Calculated properties

Ca2Ti3O8 (C2/m) was studied in r2SCAN, where its maximum phonon wavenumber equals 756 cm⁻¹, its maximum ωLO(Γ) equals 756 cm⁻¹, its phonon band centre equals 371 cm⁻¹, its ΘD from the first moment of the phonon DOS equals 713 K, its largest gap in the vibrational density of states (VDOS) equals 0 cm⁻¹ and its energy of zero-point lattice vibrations equals 69.1 meV/atom.
Within r2SCAN, ZnBe2Se3 (Cc) is found to have a static dielectric constant of 8.3.
zirconium triselenide (ZrSe3) (Cmcm) was studied in r2SCAN+SOC (remark: The undoped crystal's own electrons and holes change the coefficient by 10 μV/K or more up to 10¹⁹ per cm³ at 600 K and up to 10²⁰ at 900 K, and the second set's often at heavier doping and lower temperature too. Those values, of which some even have their sign reversed, hang on the gap, and on giving electrons and holes the same relaxation time. r2SCAN usually makes a gap too narrow. HSE06 gives these bands a gap of 0.91 eV), where its Seebeck coefficient at zero doping and T = 300 K equals -331 uV/K, its Seebeck coefficient at zero doping and T = 600 K equals -252 uV/K and its Seebeck coefficient at zero doping and T = 900 K equals -221 uV/K.
Within HSE06+SOC, electrons in CaZrV2O8 (I-4m2) is found to have an absolute Seebeck coefficient S(T = 900 K) at doping level N = 1e+18 cm⁻³ of -630 uV/K, an absolute Seebeck coefficient S(T = 900 K) at doping level N = 1e+19 cm⁻³ of -432 uV/K, an absolute Seebeck coefficient S(T = 900 K) at doping level N = 1e+20 cm⁻³ of -240 uV/K and an absolute Seebeck coefficient S(T = 900 K) at doping level N = 1e+21 cm⁻³ of -85 uV/K.
Within r2SCAN+U, magnesiochromite (magnesium chromite) (remark: without LO-TO splitting) is found to have a highest-frequency Γ mode without LO–TO splitting of 682 cm⁻¹. Experiment gives it a highest zone-centre phonon of 684 cm⁻¹ (single crystal, Raman).
Ag2MgGeTe4 (I-42m) was studied in HSE06+SOC, where its Seebeck coefficient S (undoped, DOS scattering, 300 K) equals -931 uV/K, its Seebeck coefficient S (undoped, DOS scattering, 600 K) equals -461 uV/K and its Seebeck coefficient S (undoped, DOS scattering, 900 K) equals -279 uV/K.
CaCu2P2 (I4/mmm) was studied in r2SCAN+SOC (remark: The undoped crystal's own electrons and holes change the coefficient by 10 μV/K or more up to 10²¹ per cm³ at 300 K, up to 10²¹ at 600 K and up to 10²¹ at 900 K, and the second set's often at heavier doping and lower temperature too. Those values, of which some even have their sign reversed, hang on the overlap, and on giving electrons and holes the same relaxation time. r2SCAN can close a real gap), where its Seebeck coefficient at zero doping and T = 300 K equals -10 uV/K, its Seebeck coefficient at zero doping and T = 600 K equals -19 uV/K and its Seebeck coefficient at zero doping and T = 900 K equals -25 uV/K.
Within r2SCAN+SOC, mobile electrons in SrTiSi2O7 (Cmcm) is found to have an absolute Seebeck coefficient S(T = 600 K) at doping level N = 1e+18 cm⁻³ of -792 uV/K, an absolute Seebeck coefficient S(T = 600 K) at doping level N = 1e+19 cm⁻³ of -594 uV/K, an absolute Seebeck coefficient S(T = 600 K) at doping level N = 1e+20 cm⁻³ of -395 uV/K and an absolute Seebeck coefficient S(T = 600 K) at doping level N = 1e+21 cm⁻³ of -195 uV/K.